Bi2CoO6 [P-31m], +2.4% uniaxial strain parallel to [0001] by HSE06 -> cell volume per atom 12.9 Å³/atom
C2HgN2S2 [C2/m] by LDA -> cell volume per atom 17.5 Å³/atom; vs experimental value: volume = 20.12 Å³/atom (diffraction)
CsH2RbSe2 [Pm] by r2SCAN -> cell volume per atom 32.1 Å³/atom
ordered Mg0.5Cd0.5S [P3m1], -1% uniaxial strain parallel to [1-100] by CHGNet 0.3.0+D3(BJ) (machine-learned potential) -> cell volume per atom 23.6 Å³/atom
Cu2S3Si [Imm2], -0.75% biaxial strain parallel to (010) by r2SCAN+rVV10 -> cell volume per atom 17.1 Å³/atom
inverse Heusler AlCoTi2 by LDA -> cell volume per atom 13.4 Å³/atom
IrPd3 [Pm-3m] by r2SCAN -> cell volume per atom 14.6 Å³/atom
Li2TlAsI6 [R-3], -1% uniaxial strain along [0001] by WC -> cell volume per atom 35.9 Å³/atom
Ge2HfPt4Y [P-6m2] by BEEF-vdW -> cell volume per atom 18.4 Å³/atom
CSnZr2 MAX phase by SevenNet-0 (machine-learned potential) -> cell volume per atom 18.3 Å³/atom
AgCu [Amm2] by HSE06 -> cell volume per atom 17.2 Å³/atom
K2Na2OSe [P4mm], -0.8% biaxial strain parallel to (100) by r2SCAN -> cell volume per atom 22.1 Å³/atom
YMnIr2Al [I-4m2] by r2SCAN+rVV10 (remark: not the ground state) -> cell volume per atom 17.8 Å³/atom
zinc-blende BP [F-43m], -2.4% uniaxial strain parallel to [001] by PET-MAD-S 1.6 (machine-learned potential) -> cell volume per atom 11.5 Å³/atom; vs experimental value: unstrained BP (F-43m): volume = 11.77 Å³/atom (diffraction)
Al2Te5 [I4/m] by PBEsol -> cell volume per atom 30.5 Å³/atom
Ag2Cs3KSb2 [Pm] by r2SCAN -> cell volume per atom 40.6 Å³/atom
As2IrMnSr [F222] by PBEsol -> cell volume per atom 19.2 Å³/atom
N2SiZn [R3m] by vdW-DF-cx -> cell volume per atom 10.5 Å³/atom
delafossite CuO2Sc [R-3m], +0.5% biaxial strain parallel to (11-20) by rigid-ion Morse (force field) -> cell volume per atom 12.8 Å³/atom; vs experimental value: unstrained CuO2Sc (R-3m): volume = 12.75 Å³/atom (diffraction)
TiCr2CN2 [P3m1] by r2SCAN+rVV10 -> cell volume per atom 8.6 Å³/atom
Zr4Fe4AlGa [C2/m] by r2SCAN -> cell volume per atom 16.0 Å³/atom
Ba3Lu4O9 [R32], +2% biaxial strain parallel to (0001) by r2SCAN -> cell volume per atom 16.7 Å³/atom; vs experimental value: unstrained Ba3Lu4O9 (R3): volume = 16.24 Å³/atom (diffraction)
CaCsP [P4/nmm], under 8 GPa pressure by PBEsol -> cell volume per atom 27.1 Å³/atom
CaCo2GeP [I4mm] by r2SCAN -> cell volume per atom 14.8 Å³/atom